Within HSE06, CdMgO$_2$ (P6$_3$/mmc) is found to have a formation energy of -1.18 eV per atom.
Within r²SCAN, BaTl2S4 (Cccm) is found to have a lowest optical phonon at the zone centre (negative if imaginary) of 31.66 cm⁻¹.
Within r²SCAN+D3(BJ)-ATM, Ta2Se5 (Cmmm) is found to have a volume of 28.0 Å³ per atom.
cubic SrF2 (Fm-3m) (+4.5% shear strain between [001] and [110]) was studied in HSE06, where its calculated smallest direct gap equals 9.083 eV.
When LaMnGe (P4/nmm) is measured, the ordered moment is 2.41 μB (for Mn, 280 K, neutron powder diffraction). Within WC, LaMnGe (P4/nmm) is found to have a density of states within about 0.2 eV of the Fermi level of 0.801 states/eV per atom, a spin polarisation near the Fermi level of -70.70 % and a largest spin moment on one atom of 2.027 μB.
Within PBEsol, W$_2$MoSi (Ama2) (in the unit cell of V$_2$MoSi) is found to have an electron-phonon coupling constant λ of 0.355 and an electrons' mean free path at 300 K of 10.46 nm.
Within HSE06, La$_2$SrIn (P4/mmm) is found to have a mean Fermi velocity of 2.104 10⁵ m/s.
Li$_3$RhO$_4$ (Cmmm) (biaxial ε$_∥$ = +2%, (010) plane) was studied in PET-OMat-S (machine-learned potential), where its highest zone-centre vibration of the computed cell equals 627.3 cm⁻¹, its energy relative to the unstrained cell equals 3.513 meV/atom and its mean in-plane stress, positive in tension equals 2.939 GPa.
Sr$_2$MgCu (P4mm) was studied in PBEsol, where its resistivity times mean free path, ρλ (mean over directions) equals 19.91 10⁻¹⁶ Ω m², its resistivity times mean free path, ρλ (in the basal plane) equals 22.28 10⁻¹⁶ Ω m², its resistivity times mean free path, ρλ (along c) equals 16.41 10⁻¹⁶ Ω m², its Poisson's ratio (Hill average) equals 0.255, its longitudinal speed of sound in a polycrystal equals 3.460 km/s and its transverse speed of sound in a polycrystal equals 1.984 km/s.
Measurements on unstrained ZrS2 (P-3m1) find a highest zone-centre phonon of 335 cm⁻¹ (Raman at room temperature). zirconium disulfide (R-3m) (biaxial ε$_∥$ = +1%, (0001) plane) was studied in r²SCAN+D3(BJ) (remark: without LO-TO splitting), where its highest zone-center phonon equals 345 cm⁻¹.
Within PBEsol, Ru$_3$Ga (Fm-3m) (remark: without LO-TO splitting) is found to have a highest zone-center phonon of 213 cm⁻¹.
Al3PAs2 (Imm2) was studied in LDA, where its formation energy equals -0.52 eV per atom.
MoW$_3$Te$_8$ (P-6m2) was studied in rVV10, where its formation energy equals 0.01 eV per atom.
Experiment gives unstrained SnSe2 (CdI2 type, P-3m1) a smallest direct gap of 1.97 eV (single crystal, 77 K, allowed direct transitions, optical absorption edge). Within PBEsol+D3(BJ), CdI2-type tin diselenide (biaxial ε$_∥$ = +1.5%, (0001) plane) is found to have a calculated smallest direct gap of 0.639 eV.
Within PBEsol, Ta$_2$W$_4$Nb (R-3m) is found to have a density of states within about 0.2 eV of the Fermi level of 0.533 states/eV per atom, a shear modulus (Hill average) of 101.0 GPa, a Young's modulus (Hill average) of 269.2 GPa, an elastic constant C11 of 395.1 GPa, an elastic constant C12 of 202.0 GPa and an elastic constant C13 of 207.7 GPa.
Ti$_2$CO (R3m) was studied in OFR2, where its density of states within about 0.2 eV of the Fermi level equals 0.200 states/eV per atom and its mean Fermi velocity equals 2.757 10⁵ m/s.
BaSrCu$_4$ (P6/mmm) was studied in WC (remark: doubtful: it includes the strain energy of another functional's geometry), where its formation energy equals 0.00 eV per atom.
HfTaV$_2$Ge$_2$ (P4mm) was studied in r²SCAN, where its density equals 10.67 g/cm³, its mean distance to the nearest neighbour equals 2.606 Å, its lattice constant a equals 3.628 Å, its lattice constant c equals 7.173 Å and its mean distance from the Hf site to its 5 nearest neighbours equals 2.698 Å.
Within PBEsol, Ag$_2$ZnSe$_4$ (I4$_1$/a) (in the unit cell of Ag$_2$CdSe$_4$) is found to have a lowest optical phonon at the zone centre (negative if imaginary) of -43.50 cm⁻¹.
Within PET-MAD-S 1.6 (machine-learned potential), Cd2AgZn (P4mm) (remark: doubtful: it relaxed to a cell whose proportions differ from the given one's by over 8%) is found to have an elastic constant C44 of 6.94 GPa, a Poisson's ratio (Hill average) of 0.435, a longitudinal speed of sound in a polycrystal of 3.016 km/s, a transverse speed of sound in a polycrystal of 1.024 km/s and an elastic Debye temperature of 131.4 K.
Cd$_3$Zn$_4$Se$_7$ (R3m) (biaxial ε$_∥$ = +1%, (0001) plane) was studied in MACE-MPA-0+D3(BJ) (machine-learned potential), where its lowest optical phonon at the zone centre (negative if imaginary) equals 18.23 cm⁻¹.
Within PBEsol, Ru$_2$AuAl$_3$ (Cmmm) is found to have a density of states within about 0.2 eV of the Fermi level of 0.206 states/eV per atom.
rhodium monophosphide (Pnma) was studied in r²SCAN, where its density of states within about 0.2 eV of the Fermi level equals 0.412 states/eV per atom.
1T-chromium diselenide was studied in HLE17, where its density of states within about 0.2 eV of the Fermi level equals 0.497 states/eV per atom, its mean Fermi velocity equals 4.730 10⁵ m/s, its spin polarisation near the Fermi level equals 41.22 % and its largest spin moment on one atom equals 3.319 μB.
Within BEEF-vdW, Pt3Ag (Cmmm) is found to have a density of states within about 0.4 eV of the Fermi level of 0.944 states/eV per atom.
Within HSE06, Zr$_6$Zn$_2$AlIn$_3$ (I4mm) is found to have a volume of 20.3 Å³ per atom.
ScTiW4 (F-43m) (on the lattice of ScTiFe4) was studied in PBEsol+SOC, where its density of states within about 0.2 eV of the Fermi level equals 0.502 states/eV per atom.
In$_2$S$_2$Se (R-3m) was studied in rVV10, where its elastic constant C44 equals 16.23 GPa and its Poisson's ratio (Hill average) equals 0.270.
Ga3N2As (I-4m2) was studied in PBEsol, where its volume equals 14.5 Å³ per atom.
ZrHfIr$_6$ (P4/mmm) was studied in HSE06, where its calculated band gap equals 0.00 eV.
Sr$_6$AsN (C2/m) was studied in MS-B86bl, where its calculated band gap equals 0.00 eV.
SrAg2Zn2 (I4/mmm) was studied in SevenNet-l3i5 (machine-learned potential) (remark: doubtful: it relaxed to a cell whose proportions differ from the given one's by over 8%), where its volume equals 22.1 Å³ per atom.